monoclinic InGaP2 (Cm), (010) surface, 10.0 Å thick film by r²SCAN -> electron affinity 4.13 eV
orthorhombic RhPtAl2 (Cmmm), neutral rhodium antisite on the platinum site (RhPt), 32 atoms per supercell by SCAN+rVV10 -> density of states within about 0.4 eV of the Fermi level 0.279 states/eV per atom
cubic MgO (Fm-3m), substitutional chromium impurity at the magnesium site (CrMg), 1-in-27 replacement by AM05 (remark: doubtful: it includes the strain energy of another functional's geometry) -> substitution energy 3.67 eV
monoclinic LaYCrN4 (P2_1/m), (110) surface, 7.6 Å thick film by r²SCAN -> mean distance to the nearest neighbour 1.893 Å, distance between the film's outermost nuclei 7.424 Å, shortest distance between two atoms 1.705 Å
α-HGaO2, (010) surface, 7.4 Å thick film by HSE12 -> calculated band gap 4.90 eV; vs expt.: HGaO2 (Pnma): band gap = 4.9 eV (nanostructure, UV-vis absorption)
Hf2Zn3In (Fmmm), neutral Hf vacancy (next to 2 Hf, 4 In and 8 Zn), 36-atom cell by N12 -> density of states within about 0.4 eV of the Fermi level 0.540 states/eV per atom
orthorhombic MgSn7O8 (Amm2), free-standing 2D crystal, 1-layer by rev-vdW-DF2 -> mean distance to the nearest neighbour 2.159 Å, height between the outermost atoms 2.409 Å, lattice constant a 7.637 Å, lattice constant b 7.680 Å
cubic CaY6Se8 (Fm-3m) by HSE06 -> density of states within about 0.4 eV of the Fermi level 0.223 states/eV per atom, shear modulus (Hill average) 43.03 GPa, Young's modulus (Hill average) 107.5 GPa, elastic constant C11 173.2 GPa, elastic constant C12 20.61 GPa, elastic constant C44 28.75 GPa
tetragonal ScRuPtSn (I-4m2), (100) surface, 4.3 Å thick film by GGA-PBEsol -> density of states within about 0.2 eV of the Fermi level 0.357 states/eV per atom
trigonal Hf2ZrS2Se4 (P3m1), substitutional scandium impurity at the zirconium site (ScZr), 1-in-4 replacement by r2SCAN+rVV10 -> substitution energy 0.40 eV
orthorhombic Cu2Bi2HfO4SeS (Cmcm) by MS1 (remark: doubtful: it includes the strain energy of another functional's geometry) -> energy of mixing from Cu2Bi2HfO4Se2 and Cu2Bi2HfO4S2 in the I4/mmm structure 2.476 meV/atom
tetragonal LiUN2 (I4_1/amd) by TASK -> density of states within about 0.2 eV of the Fermi level 0.591 states/eV per atom, spin polarisation near the Fermi level 100 %, largest spin moment on one atom 1.176 μB